{"compound": "LaCoSi", "space_group": "P4/nmm", "method": "DFT-r2SCAN", "mean atomic volume [Å^3/atom]": 20.2}
{"compound": "Pd₄ZnAl₃", "space_group": "R3̄m", "method": "DFT-r2SCAN", "mean atomic volume [Å^3/atom]": 14.1}
{"compound": "elpasolite Na₂LiAlH₆", "method": "r2SCAN+rVV10", "mean atomic volume [Å^3/atom]": 9.6}
{"compound": "Ca₇Hg₅O₆Br₁₂", "space_group": "P2₁/m", "method": "r2SCAN+rVV10", "mean atomic volume [Å^3/atom]": 24.7}
{"compound": "GeSi", "space_group": "Pmma", "method": "DFT-r2SCAN", "mean atomic volume [Å^3/atom]": 21.4}
{"compound": "Li₇Ba₂Pd", "space_group": "R3m", "system": "no spin", "method": "DFT-r2SCAN", "mean atomic volume [Å^3/atom]": 28.2}
{"compound": "Sc₂Ni₂Sn", "space_group": "Immm", "lab value": "Sc2Ni2Sn (P4/mbm): volume = 17.00 Å³/atom (diffraction)", "method": "DFT-r2SCAN", "mean atomic volume [Å^3/atom]": 17.1}
{"compound": "HfTa₂B₂C", "space_group": "Cmmm", "method": "DFT-r2SCAN", "mean atomic volume [Å^3/atom]": 11.8}
{"compound": "YHfF7", "space_group": "P21", "method": "DFT-r2SCAN", "mean atomic volume [Å^3/atom]": 15.3}
{"compound": "SrLaAl₄", "space_group": "R3̄m", "method": "DFT-PBEsol", "mean atomic volume [Å^3/atom]": 22.3}
{"compound": "CaAlNbO5", "space_group": "Cc", "method": "DFT-r2SCAN", "mean atomic volume [Å^3/atom]": 12.6}
{"compound": "KReN₂", "space_group": "P6₃/mmc", "method": "DFT-r2SCAN", "mean atomic volume [Å^3/atom]": 11.9}
{"compound": "CaBr₂", "space_group": "Pmmn", "system": "no spin", "lab value": "CaBr2 (Pnnm): volume = 32.74 Å³/atom (diffraction)", "method": "r2SCAN+rVV10", "mean atomic volume [Å^3/atom]": 32.0}
{"compound": "Rh₃Bi₂Se₂", "space_group": "C2/m", "method": "DFT-PBEsol", "mean atomic volume [Å^3/atom]": 20.3}
{"compound": "Pd₃Ag₅Cd₈", "space_group": "P4/mmm", "method": "DFT-r2SCAN", "mean atomic volume [Å^3/atom]": 18.0}
{"compound": "K₂PbCl₆", "space_group": "P3̄1m", "method": "r2SCAN+rVV10", "mean atomic volume [Å^3/atom]": 31.5}
{"compound": "BaIn₂Te₄", "space_group": "I422", "method": "DFT-HSE06", "mean atomic volume [Å^3/atom]": 38.4}
{"compound": "KHgScSe₃", "space_group": "Cmcm", "method": "r2SCAN+rVV10", "mean atomic volume [Å^3/atom]": 26.3}
{"compound": "TaVH₄", "space_group": "P4/mmm", "method": "DFT-r2SCAN", "mean atomic volume [Å^3/atom]": 7.0}
{"compound": "LuY(BO₃)₂", "space_group": "P2/c", "method": "DFT-r2SCAN", "mean atomic volume [Å^3/atom]": 11.6}
{"compound": "RuOsB₄", "space_group": "Pmm2", "method": "DFT-r2SCAN", "mean atomic volume [Å^3/atom]": 9.1}
{"compound": "CuS", "space_group": "Amm2", "lab value": "CuS (P63/mmc): volume = 16.97 Å³/atom (diffraction)", "method": "DFT-PBEsol", "mean atomic volume [Å^3/atom]": 16.2}
{"compound": "Na₃LuF₆", "space_group": "Pm", "method": "r2SCAN+rVV10", "mean atomic volume [Å^3/atom]": 13.4}
{"compound": "CaZn₄Al", "space_group": "Cmmm", "method": "DFT-r2SCAN", "mean atomic volume [Å^3/atom]": 17.4}
{"compound": "KCu₂As₂", "space_group": "I4/mmm", "method": "rev-vdW-DF2", "mean atomic volume [Å^3/atom]": 18.9}
{"compound": "LaPt₂Zn₂H", "space_group": "I4/mmm", "method": "DFT-r2SCAN", "mean atomic volume [Å^3/atom]": 17.4}
{"compound": "Th₂CSb", "space_group": "R3̄m", "method": "vdW-DF3-opt2", "mean atomic volume [Å^3/atom]": 24.7}
{"compound": "PdCl₂", "space_group": "Pnnm", "method": "DFT-PBE", "mean atomic volume [Å^3/atom]": 32.3}
{"compound": "ScMg₇", "space_group": "Im3̄m", "method": "DFT-r2SCAN", "mean atomic volume [Å^3/atom]": 22.7}
{"compound": "PrPdSb₂", "space_group": "P4/nmm", "lab value": "volume = 24.59 Å³/atom (diffraction)", "method": "r2SCAN+rVV10", "mean atomic volume [Å^3/atom]": 24.9}
{"compound": "AlIBr4Cl4", "space_group": "P1", "method": "rev-vdW-DF2", "mean atomic volume [Å^3/atom]": 32.7}
{"compound": "BaLaIn2", "space_group": "I4/mmm", "method": "DFT-r2SCAN", "mean atomic volume [Å^3/atom]": 33.9}